Simulation summary

trigonal CdZn₃SeTe₃ (P3m1), 3 GPa by PBE -> calculated direct band gap 0.307 eV
orthorhombic SRO (SrRuO₃) (Imma) by PBEsol -> DOS near EF (about ±0.2 eV) 0.472 states/eV per atom, spin polarisation of the electronic states near the Fermi level -25.64 %, maximum site-projected spin moment 0.965 Bohr magnetons [measured: SrRuO3 (Pnma): ordered moment 1.4 μB (for Ru, neutron powder diffraction)]
Na5Cl3I2 (C2/m), +0.5% biaxial strain in the (001) plane by PBE -> longest Na bond length in the first coordination shell 3.273 Å, strain perpendicular to the (001) plane -0.375 %
tetragonal zirconium disulfide (ZrS₂) (P4₂/nmc) by LDA (remark: doubtful: it includes the strain energy of another functional's geometry) -> energy relative to the Fm-3m phase -61.73 meV atom⁻¹
orthorhombic Pb₃HfNb₂O₉ (Cmmm), in the unit cell of Pb₃HfTi₂O₉ by LDA -> average distance from each atom to its closest neighbor 2.127 Å, avg. NN distance at the Nb site (6 neighbors) 1.969 Å
AlB2-type lutetium diboride (P6/mmm) by PBEsol (remark: without LO-TO splitting) -> highest Γ-point phonon frequency 703 cm^-1
InAlSb2 (P3m1) by PBE -> isotropic shear modulus μ (Hill approximation) 23.10 GPa, isotropic Young's modulus in the Voigt–Reuss–Hill (VRH) scheme 58.55 GPa, elastic constant C11 75.63 GPa, elastic constant C12 28.85 GPa, elastic constant C13 19.99 GPa
orthorhombic GeSiO₄ (Cmmm) by r2SCAN -> reciprocal of the direction-averaged inverse hole effective mass 1.275 m0, isotropic shear modulus μ (Hill approximation) 183.0 GPa, isotropic Young's modulus in the Voigt–Reuss–Hill (VRH) scheme 451.5 GPa, Poisson's ratio (Hill) 0.234, polycrystalline longitudinal sound velocity 9.925 km/s
trigonal AlGaAs₂ (P3m1), in the unit cell of AlGaP₂ by LDA -> reciprocal of the direction-averaged inverse hole effective mass 0.235 m0
hexagonal SiGe (P6₃/mmc) by PBEsol -> DOS near EF (about ±0.2 eV) 0.366 states/eV per atom, energy relative to the R-3m phase 255.7 meV atom⁻¹
tetragonal Gd₂AgGa₂Al₅ (P4mm) by PBE+U -> length of lattice vector a 4.280 Å, lattice constant c 11.08 Å
tetragonal YAlGa₂N₄ (I-4) by PBEsol -> calculated bandgap energy 2.0 eV